{"formula": "Nb6C2ON3", "sg": "Cm, No. 8", "case": "under biaxial strain of +1.2% in the (001) plane", "xc": "DFT (r2SCAN)", "remark": "without LO-TO splitting", "ω_max(Γ) [cm⁻¹]": 700}
{"formula": "TiAgCu2", "sg": "Fm-3m, No. 225", "xc": "hybrid DFT (HSE06)", "theoretical electronic band gap [eV]": 0.00}
{"formula": "KInSe2", "sg": "I-4m2", "xc": "DFT (PBEsol)", "remark": "without LO-TO splitting", "ω_max(Γ) [cm⁻¹]": 226}
{"formula": "Ti2S", "sg": "P63/mmc, No. 194", "xc": "DFT (r2SCAN)", "average volume per atom [Å³/atom]": 16.1, "lab value": "Ti2S (Pnnm): volume = 14.72 Å³/atom (diffraction)"}
{"formula": "AgHg2Ga", "sg": "R3m", "xc": "optB88-vdW", "density of states within about 0.2 eV of the Fermi energy [states/eV per atom]": 0.305, "⟨vF⟩ [10⁵ m/s]": 8.764}
{"formula": "PbLa2SnO6", "sg": "R3, No. 146", "xc": "DFT (PBEsol)", "hole effective mass (harmonic mean over directions) [m₀]": 2.112, "shear modulus (VRH average) [GPa]": 34.47, "polycrystalline Young's modulus (Hill) [GPa]": 92.38, "single-crystal elastic constant C11 [GPa]": 197.5, "single-crystal elastic constant C12 [GPa]": 120.5}
{"formula": "Rb2MnCl5Br", "sg": "I4mm, No. 107", "xc": "DFT (PBEsol)", "remark": "doubtful", "hole effective mass (harmonic mean over directions) [m₀]": 1.187}
{"formula": "YNiSi2", "sg": "Amm2", "xc": "DFT (r2SCAN)", "average volume per atom [Å³/atom]": 19.1}